Calculations on C10H8N2S2 in P21/c (at 1.5 GPa) with HSE06+D3 yield a calculated E$_{g}$^dir of 3.851 eV and a directionally averaged hole effective mass (harmonic mean) of 1.104 mₑ.
Calculations on C6H4N2Se in P21/c (at 6 GPa) with LDA yield a calculated E$_{g}$^dir of 2.728 eV.
Calculations on Be2Mg3Se2Te3 in R3m (-2% biaxial strain in the (0001) plane) with B3LYP yield a calculated E$_{g}$^dir of 2.639 eV.
With DSH, we obtain for YLuH2O2S2 in Pm a calculated E$_{g}$^dir of 5.022 eV and a median energy of optical transitions of 8.972 eV.
In experiments on unstrained PbWO4 (I41/a), the optical gap is 4.2 eV (room-temperature reflectance maximum). Calculations on scheelite-type PbWO4 in I41/a (+1% uniaxial strain along [001]) with HSE06 yield a calculated E$_{g}$^dir of 4.659 eV, an E$_{strain}$ of 0.220 meV per atom and an axial stress under uniaxial loading (tensile positive) of 0.632 GPa.
With GW (G0W0@PBE), we obtain for CsKTi2O12I2 in C2 (+0.8% biaxial strain in the (001) plane) a calculated E$_{g}$^dir of 4.346 eV.
With DD-r²SCANH, we obtain for orthorhombic CBrN in Pmmn (under biaxial strain of -1.6% in the (010) plane) a calculated E$_{g}$^dir of 8.611 eV.
With HLE17, we obtain for rhombohedral In$_{2}$Al$_{5}$P$_{7}$ in R3m (same cell size and shape as Ga$_{2}$Al$_{5}$P$_{7}$) a calculated E$_{g}$^dir of 2.703 eV.
Calculations on tetragonal Sr$_{4}$CaO$_{5}$ in I4/m with WC yield a calculated E$_{g}$^dir of 3.340 eV.
Calculations on Cs2HAuBr6 in I4/mmm (on the lattice of Cs2HAuI6) with HSE12 yield a calculated E$_{g}$^dir of 2.543 eV.
Calculations on monoclinic Lu$_{2}$Sc$_{3}$GaN$_{6}$ in Pm with LAK yield a calculated E$_{g}$^dir of 0.839 eV.
Calculations on Al4GaInN12Sc6 in Cm with GW (G0W0@r²SCAN) yield a calculated E$_{g}$^dir of 3.581 eV.